Simulation summary

formula, symmetry, system, theory, remark, result, observed
WTaCuAl5, P4/mmm, -, revPBE, doubtful: it includes the strain energy of another functional's geometry, formation energy -0.1 eV per atom, -
L12 trititanium aluminide, -, -, EAM (force field), -, cell volume per atom 17 Å³/atom, "Ti3Al (P63/mmc): volume 16.72 Å³/atom (300 K, diffraction)"
Cd2STe, P-4m2, -0.75% biaxial strain in the (001) plane, GGA-PBE, -, calculated Eg 0.4 eV, -
rock-salt CaTe, Fm-3m, -3% biaxial strain in the (111) plane, PBEsol on HSE06 bands + SOC, -, "μn (directional avg., T = 300 K) 111.1 cm²/Vs; mean mobility of electrons parallel to the strained plane at T = 300 K 111.3 cm²/Vs; μe at 300 K (⊥ strained plane) 110.5 cm²/Vs; direction-averaged hole drift mobility at 300 K 132.7 cm²/Vs; average hole mobility in the strained plane at 300 K 153.3 cm²/Vs; μp normal to the strained plane at 300 K 91.46 cm²/Vs", -
NaTl-type LiGa, -, -, r²SCAN, -, cell volume per atom 15 Å³/atom, volume 14.54 Å³/atom (diffraction)
TiZrVC2, R3m, -, GGA-PBEsol, -, intrinsic resistivity at 300 K 26 μΩ·cm, -
Mo2CGe, P63/mmc, -, GGA-PBE, -, calculated Eg 0.0 eV, -
C40 chromium disilicide, "P6222, #180", -, HSEsol, -, calculated Eg 1.4 eV, band gap 0.3 eV (300 K)